Computed values

| Formula | Space group | System | Theory | Remark | Result | measured |
|---|---|---|---|---|---|---|
| Al2Ga2N3P | No. 156 | +2.4% uniaxial strain along [1-100] | HISS | - | average DOS within approximately ±0.2 eV of the Fermi level 0.009 states/eV per atom | - |
| Cs2Sn2Cl5I | Amm2 | +2% biaxial strain in the (001) plane | MACE-MPA-0 (machine-learned potential) | - | cell volume per atom 40.0 Å³ per atom | - |
| Zn2Cu4Y | No. 139 | +2.25% biaxial strain in the (001) plane | GGA-PBEsol | without LO-TO splitting | highest optical phonon frequency at Γ 281 1/cm | - |
| In5AlGa2N8 | No. 1 | - | r²SCAN | doubtful | low-frequency dielectric constant 11.7 | - |
| Sn3RhLa | No. 107 | - | HSE | doubtful: it includes the strain energy of another functional's geometry | heat of formation -0.79 eV atom⁻¹ | - |
| ScInCl4Br2 | C2 | - | LDA | doubtful: it includes the strain energy of another functional's geometry | formation energy referenced to the C2/m phases of ScCl2Br and InCl2Br 12.28 meV atom⁻¹ | - |
| WRh2Cu | I4/mmm | - | PET-OMat-S (machine-learned potential) | - | cell volume per atom 13.9 Å³ per atom | - |
| Al4N3P | No. 156 | at 12 GPa | r²SCAN | - | softest optical mode frequency at q = 0 (negative if unstable) 102.5 1/cm | - |
| BaPdZn2 | R-3m | +3.6% biaxial strain in the (0001) plane | PET-OMAD-S (machine-learned potential) | - | strain energy Es 27.03 meV atom⁻¹; mean in-plane normal stress in the tension-positive convention 4.838 GPa | - |
| Sc2SnN3 | Immm | - | HSE | - | heat of formation -1.04 eV atom⁻¹ | - |
| InFe2B2 | No. 65 | - | LAK | - | total magnetic moment per atom 0.00 Bohr magnetons per atom | - |
| SnLi2Rb2O4 | No. 12 | - | optB88-vdW | - | heat of formation -1.95 eV atom⁻¹ | - |
| Tl2Li2STe3 | No. 5 | +1% biaxial strain in the (001) plane, other dimensions held | HSE | - | calculated minimum direct band gap 1.326 eV; strain energy Es 1.195 meV atom⁻¹; mean in-plane normal stress in the tension-positive convention 0.606 GPa | - |
| Mn2Al2Ge | P-3m1 | - | PBEsol+DMFT | - | calculated energy band gap 0.00 eV | - |
| Ti2Ta2CN | No. 164 | - | WC | - | cell volume per atom 12.9 Å³ per atom | - |
| 2H-WSe2 | - | +0.75% biaxial strain in the (0001) plane | r2SCAN+D3(BJ) | without LO-TO splitting | highest optical phonon frequency at Γ 309 1/cm | unstrained WSe2 (P63/mmc): highest zone-centre phonon = 310 cm⁻¹ (resonant Raman scattering) |
| Zn2MgS2Se | No. 119 | - | GGA-PBEsol | - | heat of formation -0.95 eV atom⁻¹ | - |
| Cd2Mg2S3Se | No. 8 | - | GGA-PBEsol | - | bulk modulus 57 GPa | - |
| Mg5HgS3Se3 | No. 156 | - | SCAN | - | cell volume per atom 24.7 Å³ per atom | - |
| ZnCuRhSc | No. 216 | - | GGA-PBEsol | - | softest optical mode frequency at q = 0 (negative if unstable) 125.4 1/cm | - |
| Ti4GaGe | P-6m2 | - | GGA-PBEsol | - | softest optical mode frequency at q = 0 (negative if unstable) 115.0 1/cm | - |
| delta′-Ti2N | - | -1% biaxial strain in the (100) plane | GGA-PBEsol | - | softest optical mode frequency at q = 0 (negative if unstable) 223.3 1/cm | - |
| Zn3MgSTe3 | No. 6 | - | PET-MAD-S 1.6+D3(BJ) (machine-learned potential) | - | cell volume per atom 26.7 Å³ per atom | - |
| B20 RuGe | No. 198 | - | HSE | - | calculated energy band gap 0.62 eV | band gap = 0.15 eV (B20 cubic, ceramic, electrical resistivity) |